DFT results

[r2SCAN+D3(BJ)] hexagonal close-packed Lu, (0001) surface plane, d_slab = 16.1 Å: work function = 3.5 eV; vs experiment: Lu (P63/mmc): work function 3.14 eV (thermionic)
[DFT (PBEsol)] Al5InAs6 (Cm): shortest distance between two atoms = 2.445 Å
[HSE06@PBE] Pb4SnS2Te3 (C2/m), neutral S_Te defect (site 1 of 2), simulation box of 30 atoms: calculated widest gap near the Fermi level = 0.641 eV, calculated gap between filled and empty levels = 0.641 eV
[DFT (r2SCAN)] ZrSe2 (P21/c), As substituting for Se (4-fold site), 1 in 16: substitution energy = 1.9 eV
[DFT (PBE)] Ga4AlSb3As2 (Imm2): volume = 27 Å³ per atom
[PET-OMat-S (machine-learned potential)] RuFe2Ni (P4/mmm), (110) surface plane, d_slab = 6.3 Å: surface energy = 2.1 J/m²
[DFT (PBEsol)] C49-TiSi2, Ga_Si defect (12-fold site), 12.5% Ga doping: lattice constant a = 3.535 Å, lattice constant b = 13.38 Å, lattice constant c = 3.581 Å, mean distance from the doped site to its 12 nearest neighbours = 2.752 Å, change in volume per atom = 1.473 %
[r2SCAN+D3(BJ)-ATM+SOC] TaSe2 (P63/mmc), ultrathin sheet, 1 monolayer: work function = 5.5 eV; vs experiment: TaSe2 (P63/mmc): work function 5.5 eV (film, 4 layers, in-situ ultraviolet photoemission)
[rev-vdW-DF2] Al2PAs (R3m), (11-20) surface, 7.9 Å film (remark: doubtful: it includes the strain energy of another functional's geometry): surface energy = 1.0 J/m²
[DFT (PBEsol)] hcp Hf (P63/mmc): density of states within about 0.2 eV of the Fermi level = 0.821 states/eV per atom
[MS2] GeSiO4 (P21212), (010) surface plane, d_slab = 9.4 Å: electron affinity = 4.1 eV
[hybrid DFT (HSE06)] AlN, (110)-oriented film, thickness of about 11 Å, with substitution of the outermost Al by Ga: electron affinity = 3.1 eV